HfZrS4, sheet, -1% biaxial strain in its plane / PET-MAD-S 1.6 (machine-learned potential) / total energy per atom referenced to zero strain 2.186 meV/atom / mean in-plane 2D stress (positive = tensile) -0.909 N/m
CdSn₅O₆ in Cm / HSE06@PBE / computed direct band gap 2.022 eV
Rb₄Au₇Sn₂ in R3̄m, +1.5% uniaxial strain along [0001] / r2SCAN / lattice constant a 6.819 Å / c-axis lattice parameter 29.63 Å / D_calc 8.175 g cm⁻³ / average nearest-neighbor distance 2.950 Å / min. Rb–1NN distance 3.640 Å / maximum first-shell bond length around rubidium 4.451 Å; vs experimental value: unstrained Rb4Au7Sn2 (R-3m): a = 6.801, c = 29.09 Å (diffraction)
ordered Mg₀.₁₂₅Zn₀.₈₇₅O in R3m, -1% biaxial strain in the (10-10) plane / PBE / c-axis lattice parameter 63.37 Å / D_calc 5.169 g cm⁻³ / average nearest-neighbor distance 1.994 Å / min. Mg–1NN distance 1.981 Å / maximum first-shell bond length around magnesium 1.984 Å / strain perpendicular to the (101̄0) plane 1.041 %
CoPt₂RuSi₄ in Pm / r2SCAN / D(E) averaged from about 0.2 eV below to about 0.2 eV above EF 0.175 states/eV per atom / spin polarisation near the Fermi level 19.99 % / highest spin moment of any atom 0.270 Bohr magnetons
AlBN₂ in P4̄m2 / PBE / CBM effective mass 0.42 m0
Ta₂O₅ in Pmmn, +0.75% uniaxial strain along [001] / revPBE / CBM effective mass 0.46 m0
alpha-CuInSe₂, +1.5% uniaxial strain along [110] / PBE / lattice constant a 5.918 Å / c-axis lattice parameter 11.70 Å / D_calc 5.451 g cm⁻³ / average nearest-neighbor distance 2.502 Å / min. Se–1NN distance 2.450 Å / maximum first-shell bond length around selenium 2.666 Å; vs experimental value: unstrained CuInSe2 (I-42d): density 5.75 g/cm³; unstrained CuInSe2 (chalcopyrite, I-42d): a = 5.785, c = 11.57 Å (298 K)
calcite-type FeBO₃ / r2SCAN (remark: not the ground state; without LO-TO splitting) / highest phonon wavenumber at q = 0 (without LO–TO splitting) 1220 cm-1
Janus SnSSe, +2.4% biaxial strain in the (0001) plane, other dimensions held / GW (G0W0 from PBE) / computed direct band gap 1.438 eV
BaSrHfSnO6 in F-43m, +1.5% uniaxial strain along [110] / HSE06@PBE / computed direct band gap 5.814 eV
ordered Sc₀.₅Ga₀.₅N in P4/mmm, on the lattice of ScInN2 / PET-MAD-S 1.6 (machine-learned potential) (remark: without LO-TO splitting) / highest phonon wavenumber at q = 0 (without LO–TO splitting) 468 cm-1
ordered In₀.₅Ga₀.₅Se in R3m, on the lattice of InGaS2 / SevenNet-0+D3(BJ) (machine-learned potential) (remark: without LO-TO splitting) / highest phonon wavenumber at q = 0 (without LO–TO splitting) 290 cm-1
RuIr₂Co in C2/m, +1.6% biaxial strain in the (001) plane / PBE / maximum first-shell bond length around iridium 2.732 Å / strain perpendicular to the (001) plane -1.039 %
Sn2Si3 in Imm2 / r2SCAN / D_calc 4.184 g cm⁻³ / average nearest-neighbor distance 2.517 Å / lattice constant a 4.137 Å / cell parameter along the b axis 4.167 Å / c-axis lattice parameter 29.62 Å / average nearest-neighbor distance at the 4-coordinate Sn site 2.625 Å
TiWO₅ in Amm2, +2.4% biaxial strain in the (001) plane, other dimensions held / PET-OMAD-S (machine-learned potential) / total energy per atom referenced to zero strain 25.07 meV/atom / average in-plane normal stress (+ tensile, − compressive) 12.15 GPa
ordered BaZr₀.₅Ti₀.₅O₃ in Fm3̄m / PBEsol / E_f -3.31 eV per atom
B3 ZnO, -3% biaxial strain in the (110) plane / PET-OMat-S (machine-learned potential) / wavenumber of the lowest-lying optical phonon at the Brillouin zone centre (negative if imaginary) 375.9 cm-1
YTe2I2, sheet / HSE06 / EA 4.41 eV
ordered Hf₀.₇₅Ti₀.₂₅O₂ in Immm, +1.5% biaxial strain in the (001) plane / PBE / orientationally averaged effective hole mass (harmonic average) 1.965 m0
Ba₂SrNb₃O₉ in P4/mmm / PBE / E_f -2.84 eV per atom
Ga₂AlAs₃ in Cc / PBEsol (remark: doubtful: it includes the strain energy of another functional's geometry) / energy relative to the ordered Imm2 structure 0.003 meV/atom
NdS in Fm3̄m, -2% biaxial strain in the (001) plane / PBE / D(E) averaged from about 0.2 eV below to about 0.2 eV above EF 1.741 states/eV per atom / Fermi-surface average of vF 1.371 10⁵ m/s / spin polarisation near the Fermi level 83.48 % / highest spin moment of any atom 3.166 Bohr magnetons / total energy per atom referenced to zero strain 12.27 meV/atom / average in-plane normal stress (+ tensile, − compressive) -4.143 GPa
Pt2Si in P-62m, +2.4% uniaxial strain along [0001] / r2SCAN / computed E_gap 0.00 eV